Calculated properties

| compound | space group | case | observed | theory | remark | result |
|---|---|---|---|---|---|---|
| Pb₂CaTeO₆ | C2/m, #12 | - | - | HSE06 | - | average Te-site bond length (6 nearest neighbors) 1.925 Å |
| Ba₆S₅Te | C2/m, #12 | - | - | RS-DDH+SOC | - | calculated smallest direct gap 3.324 eV |
| Rh₃Ta₂Y | P4/mmm, #123 | - | - | r2SCAN | - | mass density 11.95 g cm⁻³; mean nearest-neighbour distance 2.747 Å; lattice parameter a 3.195 Å; c-axis length 10.34 Å; average Ta-site bond length (8 nearest neighbors) 2.706 Å |
| NbLaBa₂O₆ | C2/m, #12 | under uniaxial strain of +2% in the [100] direction, other dimensions fixed | - | PBEsol | - | energy difference ΔE with respect to the unstrained lattice 4.012 meV atom⁻¹; applied uniaxial stress (σ > 0 for tension) 3.963 GPa |
| Ag₄S₃O₃ | P1, #1 | -1% (100) biaxial strain | - | PBEsol | - | energy difference ΔE with respect to the unstrained lattice 0.828 meV atom⁻¹; mean in-plane stress σ∥ (positive = tensile) -0.792 GPa |
| Ca₂NaRbAsSb | P4mm, #99 | - | - | r2SCAN | - | average electron effective mass 0.55 m0 |
| AlGa₂AsN₂ | P3m1, #156 | - | - | HISS | - | calculated band gap 0.00 eV |
| Pt₃SnS₆Se₂ | P3m1, #156 | - | - | GFN1-xTB (tight binding) | doubtful: it relaxed to a cell whose proportions differ from the given one's by over 8% | calculated band gap 0.00 eV |
| CuPt₃ | I4/mmm, #139 | - | - | r²SCAN+rVV10 | - | calculated band gap 0.00 eV |
| Hg₂GeTe₄ | I4̄, #82 | - | band gap 0.4 eV (polycrystal, Goldsmid-Sharp estimate from the measured Seebeck maximum) | HSE06 | - | calculated smallest direct gap 0.842 eV |
| InCu₂ScO₄ | P3̄m1, #164 | - | - | PBEsol | doubtful: two programs disagree under PBEsol | lattice thermal conductivity perpendicular to the c axis at room temperature 15.96 W m-1 K-1; mean phonon thermal conductivity κph at room temperature, excluding phonon-isotope scattering 17.39 W m-1 K-1 |
| Ni6Ga4AlSi | I4/mmm | - | - | PBEsol | - | lowest optical phonon frequency at Γ (imaginary shown as negative) 94.46 1/cm |
| ZrVP | I4/mmm | - | ZrVP (Pnma): volume 15.39 Å³/atom (diffraction) | r²SCAN+D3(BJ)-ATM | - | volume per atom 15.3 Å3/atom |
| GaInCa₆O₂ | Fm3̄m, #225 | - | - | MACE-MPA-0 (machine-learned potential) | - | ΔEf -1.46 eV atom⁻¹ |
| LiI | P3̄m1, #164 | under uniaxial strain of +1% in the [11̄00] direction, other dimensions fixed | unstrained LiI (Fm-3m): band gap 5.9 eV | DD-r²SCANH | - | calculated smallest direct gap 6.668 eV |
| Sn₃Rh₂IrMn₃Ti₃ | Imm2, #44 | - | - | HSE06 | - | ΔEf -0.29 eV atom⁻¹ |
| NiMn₃ | Pm3̄m, #221 | - | - | PBEsol | doubtful | ΔEf -0.01 eV atom⁻¹ |
| Tl₃Na₂Br₅ | C2/m, #12 | - | - | GAM | - | calculated smallest direct gap 2.954 eV |
| HfNa₂SeO₆ | R3̄, #148 | - | - | HISS+SOC | - | calculated band gap 5.25 eV |
| MgNi2Ga | P4/mmm | - | - | PBEsol | - | density of states within about 0.2 eV of the Fermi energy 0.555 states/eV per atom; ⟨vF⟩ 4.613 10⁵ m/s; G_VRH 53.56 GPa; VRH Young's modulus 141.9 GPa; elastic constant C11 210.8 GPa; elastic constant C12 73.27 GPa |
| WP2 | C2/m | +1.5% uniaxial strain along [100] | unstrained WP2 (C2/m): highest zone-centre phonon 508 cm⁻¹ (single crystal, Raman scattering) | r2SCAN | without LO-TO splitting | ω_max(Γ) 466 1/cm |
| Sn₂Pd | Fm3̄m, #225 | - | - | r2SCAN | - | lattice parameter a 6.478 Å; mass density 8.401 g cm⁻³; mean nearest-neighbour distance 2.805 Å; shortest bond length from Sn to its first coordination sphere 2.805 Å; longest Sn–neighbour distance in the first coordination sphere 2.805 Å |
| Ir₃CoNb₂ | C2/m, #12 | - | - | HSE06 | - | density of states within about 0.4 eV of the Fermi energy 0.625 states/eV per atom; near-EF spin polarization -6.94 %; largest local magnetic moment (spin contribution) 2.082 μB |
| B₄PAsSb₂ | R3m, #160 | - | - | PBEsol | without LO-TO splitting | ω_max(Γ) 759 1/cm |
| Al₂YSc₂N₅ | R3m, #160 | (0001) plane strained biaxially by +3%, remaining dimensions unchanged | - | HISS | without LO-TO splitting | ω_max(Γ) 723 1/cm |
| HgBaO₂ | P6₃/mmc, #194 | - | - | r2SCAN | - | lowest optical phonon frequency at Γ (imaginary shown as negative) 17.49 1/cm; lattice thermal conductivity (κxx + κyy + κzz)/3 at room temperature 6.575 W m-1 K-1; lattice thermal conductivity perpendicular to the c axis at room temperature 5.367 W m-1 K-1; c-axis lattice thermal conductivity at room temperature 8.990 W m-1 K-1; mean phonon thermal conductivity κph at room temperature, excluding phonon-isotope scattering 6.612 W m-1 K-1 |
| Ga₃CuP₂Te₂ | P4̄m2, #115 | - | - | PBEsol | - | elastic constant C33 103.0 GPa; elastic constant C44 44.31 GPa; VRH Poisson's ratio 0.280; longitudinal sound speed in the polycrystalline material 4.706 km s⁻¹; S-wave velocity of the polycrystalline material 2.603 km s⁻¹; θD^el 302.5 K |
| Zn₆Pd₃Ti₂Zr | Imm2, #44 | - | - | AM05 | doubtful: it includes the strain energy of another functional's geometry | ΔEf -0.43 eV atom⁻¹ |
| Pd₂Ti₂GeSi | R3m, #160 | - | - | r2SCAN | - | ΔEf -0.69 eV atom⁻¹ |
| LaAl₄ | I4/mmm, #139 | in the Mg₄La lattice | - | vdW-DF-C09 | - | density of states within about 0.2 eV of the Fermi energy 0.643 states/eV per atom |
| Al₂Ga₅InP₈ | R3m, #160 | - | - | LDA | - | average electron effective mass 0.12 m0 |
| AlGaCuHf | Pmmm, #47 | - | - | PET-OMAD-S (machine-learned potential) | without LO-TO splitting | ω_max(Γ) 307 1/cm |